Within r²SCAN, Pr5As2O10Cl (space group C2/m, #12) (remark: 4f levels left out) is found to have a hydrostatic pressure coefficient of the energy gap of 10.0 meV/GPa, a calculated derivative of the band gap with respect to ln V of -0.91 eV, a calculated derivative of the smallest direct gap with respect to ln V of -2.56 eV and a B of 91.4 GPa.
Within r²SCAN, K3VO2S2 (space group P2_1/c, #14) is found to have a hydrostatic pressure coefficient of the energy gap of 8.8 meV/GPa, a calculated derivative of the band gap with respect to ln V of -0.19 eV, a calculated derivative of the smallest direct gap with respect to ln V of -0.19 eV and a B of 21.7 GPa.
Within r²SCAN, BaSr2SnO5 (space group Immm) is found to have a hydrostatic pressure coefficient of the energy gap of 58.4 meV/GPa, a calculated derivative of the band gap with respect to ln V of -6.36 eV, a calculated derivative of the smallest direct gap with respect to ln V of -6.61 eV and a B of 109 GPa.
yellow-phase RbSnI3 (space group Pnma, #62) was studied in r2SCAN+rVV10, where its hydrostatic pressure coefficient of the energy gap equals -59.6 meV/GPa, its calculated derivative of the band gap with respect to ln V equals 1.00 eV, its calculated derivative of the smallest direct gap with respect to ln V equals 0.98 eV and its B equals 16.8 GPa.
Na3Ca3AlP4 (space group P63mc) was studied in r²SCAN, where its hydrostatic pressure coefficient of the energy gap equals -18.2 meV/GPa, its calculated derivative of the band gap with respect to ln V equals 0.82 eV, its calculated derivative of the smallest direct gap with respect to ln V equals 0.82 eV and its B equals 45.0 GPa.
AuAlTe2 (space group Ibam, #72) was studied in r2SCAN+rVV10, where its hydrostatic pressure coefficient of the energy gap equals -231 meV/GPa, its calculated derivative of the band gap with respect to ln V equals 4.66 eV, its calculated derivative of the smallest direct gap with respect to ln V equals 4.66 eV and its B equals 20.2 GPa.
Li6Zn3(BO3)4 (space group P-1, #2) was studied in r²SCAN, where its hydrostatic pressure coefficient of the energy gap equals 56.8 meV/GPa, its calculated derivative of the band gap with respect to ln V equals -4.16 eV, its calculated derivative of the smallest direct gap with respect to ln V equals -4.21 eV and its B equals 73.1 GPa.
Within r2SCAN+rVV10, Bi2Se3 (space group C2/m, #12) is found to have a hydrostatic pressure coefficient of the energy gap of -119 meV/GPa, a calculated derivative of the band gap with respect to ln V of 2.64 eV, a calculated derivative of the smallest direct gap with respect to ln V of 3.07 eV and a B of 22.2 GPa. In the lab, Bi2Se3 (rhombohedral tetradymite, R-3m) shows a bulk modulus of 53 GPa (300 K, high-pressure powder XRD).
BaAgCuF6 (space group P312, #149) was studied in r²SCAN, where its hydrostatic pressure coefficient of the energy gap equals -0.9 meV/GPa, its calculated derivative of the band gap with respect to ln V equals 0.05 eV, its calculated derivative of the smallest direct gap with respect to ln V equals 0.08 eV, its relative change in magnetic moment per unit volumetric strain, (dM/M)/(dV/V) equals 0.03 and its B equals 51.9 GPa.
BaNd2PtO5 (space group P4/mbm, #127) was studied in r²SCAN (remark: 4f levels left out), where its hydrostatic pressure coefficient of the energy gap equals 7.2 meV/GPa, its calculated derivative of the band gap with respect to ln V equals -0.98 eV, its calculated derivative of the smallest direct gap with respect to ln V equals -1.64 eV and its B equals 136 GPa.
fergusonite CeNbO4 was studied in r2SCAN+U, where its hydrostatic pressure coefficient of the energy gap equals -78.6 meV/GPa, its calculated derivative of the band gap with respect to ln V equals 8.49 eV, its calculated derivative of the smallest direct gap with respect to ln V equals 8.63 eV, its relative change in magnetic moment per unit volumetric strain, (dM/M)/(dV/V) equals 0.02 and its B equals 108 GPa.
Within r²SCAN, FeZr2S4 (space group Cm, #8) is found to have a hydrostatic pressure coefficient of the energy gap of 2.8 meV/GPa, a calculated derivative of the band gap with respect to ln V of -0.19 eV, a calculated derivative of the smallest direct gap with respect to ln V of -0.19 eV, a relative change in magnetic moment per unit volumetric strain, (dM/M)/(dV/V) of 1.04 and a B of 68.8 GPa.